When Fe22Mg7O40 (Cm) is calculated with r2SCAN+U, the maximum atomic magnetic moment μ_max is 4.01 Bohr magnetons, the magnetization is 1.24 T and the magnetic energy difference ΔE = E_other − EFM (lowest-energy other order) is -90 meV per magnetic atom.
We ran r2SCAN meta-GGA on Ge6PtRh6Y4 (Im-3m) and found that its net spin moment is 0.0 μB/atom.
When FeNbSn (F-43m) is calculated with r2SCAN meta-GGA, the mean atomic volume is 18 Å3/atom.
When GeSi2O2 (P42/mnm) is calculated with r2SCAN meta-GGA, the formation energy per atom is -1.5 eV per atom.
When LaO3Y (R-3) is calculated with HSE06 hybrid DFT, the calculated smallest direct band-gap energy Eg,dir is 5.88 eV and the bandgap calculated with spin–orbit coupling (SOC) is 5.45 eV.
When Mn2SiTi (I4/mmm) is calculated with r2SCAN meta-GGA, the net spin moment is 0.5 μB/atom.
We ran r2SCAN+D4 on AgAl4GeSb3 (P-43m) and found that its net spin moment is 0.0 μB/atom.
We ran r2SCAN+U+rVV10 on Mn2Sn2O5 (P-1) and found that its maximum atomic magnetic moment μ_max is 4.17 Bohr magnetons, its magnetization is 0.00 T and its magnetic energy difference ΔE = E_other − EFM (lowest-energy other order) is -31 meV per magnetic atom.
We ran r2SCAN meta-GGA on Ba5TbTe3 (I4/mmm) and found that its formation energy per atom is -1.4 eV per atom.
We ran r2SCAN+rVV10 on AsCrFMn (R-3m) and found that its maximum atomic magnetic moment μ_max is 4.01 Bohr magnetons, its magnetization is 0.00 T, its absolute spin polarisation at the Fermi level is 0.00 % and its magnetic energy difference ΔE = E_other − EFM (lowest-energy other order) is -116 meV per magnetic atom.
When H5In2O10Tl3 (Pmn2_1) is calculated with r2SCAN+rVV10, the mean atomic volume is 11 Å3/atom.
When BiNbO6Re (P-1) is calculated with HSE06 hybrid DFT, the mean atomic volume is 13 Å3/atom.
We ran r2SCAN+rVV10 on HfCr9 (P4/mmm) and found that its mean atomic volume is 14 Å3/atom.
When AlC4NSi4 (R3m) is calculated with r2SCAN meta-GGA, the bulk modulus B0 is 223 GPa.
When GeMn2Sr (Cmcm) is calculated with r2SCAN meta-GGA, the calculated band gap Eg is 0.0 eV.
When Cr4FeNaS8 (F-43m) (transition: Curie) is calculated with HSE06 fit to orders, Monte Carlo, the TC (HSE06, energy mapping) is 229 K.
When AcCoNi2 (R-3m) (double counting: fixed, bands: r2scan, kelvin: 600) is calculated with r2SCAN+DMFT at 600 K with a fixed double counting, the percentage of magnetic-ion-derived states at the poorer edge of the DMFT gap Eg, reported as 0 if Eg is zero or set by a wide band is 0.00 %.
We ran r2SCAN meta-GGA on LaN4ScSr3 (P-1) and found that its calculated density is 4.80 g/cm³, its formation energy ΔEcp relative to the most competing phases is 33 meV per atom and its E_coh is 4.78 eV per atom.
We ran r2SCAN meta-GGA on AlNTi3 (Cmcm) and found that its net spin moment is 0.0 μB/atom.
We ran r2SCAN meta-GGA on C2Hf5 (P-3m1) and found that its net spin moment is 0.0 μB/atom.
We ran r2SCAN meta-GGA on MgO4SiV (Imma) and found that its mean atomic volume is 10 Å3/atom.
We ran r2SCAN+U on MoO6VY2 (P2_1/c) and found that its modulus of elasticity in shear is 63 GPa and its Young's modulus is 169 GPa.
When BiNi2TiO6 (P1) is calculated with r2SCAN+U+rVV10, the net spin moment is 0.0 μB/atom.
When CdCs4SrTe4 (I222) is calculated with r2SCAN+rVV10, the net spin moment is 0.0 μB/atom.
When FeGeSn2 (Cmce) is calculated with r2SCAN meta-GGA, the net spin moment is 0.6 μB/atom.
Experimentally, Al3GaO6 (alloy, R-3c) has a band gap of 7.88 eV (film, XPS energy-loss onset). When Al3GaO6 (I4_1/amd) is calculated with r2SCAN+rVV10, the calculated band gap Eg is 5.0 eV.
When the (001) Co3Fe5Ni2 surface (P2/m) is calculated with r2SCAN meta-GGA, the surface energy σ is 2.0 J/m².
We ran r2SCAN meta-GGA on NScTi2 (Cmmm) and found that its formation energy per atom is -1.0 eV per atom.
We ran r2SCAN+rVV10 on CuMgMnPtSe4 (P3m1) and found that its maximum atomic magnetic moment μ_max is 4.38 Bohr magnetons, its absolute spin polarisation at the Fermi level is 5 % and its magnetic energy difference ΔE = E_other − EFM (lowest-energy other order) is -169 meV per magnetic atom.
We ran r2SCAN meta-GGA on FTa (P4_2/m) and found that its net spin moment is 0.0 μB/atom.
We ran r2SCAN meta-GGA on LiO4VY (Cmcm) and found that its bulk modulus B0 is 106 GPa.
When BC2Sr (C2/m) is calculated with r2SCAN+rVV10, the formation energy per atom is -0.3 eV per atom.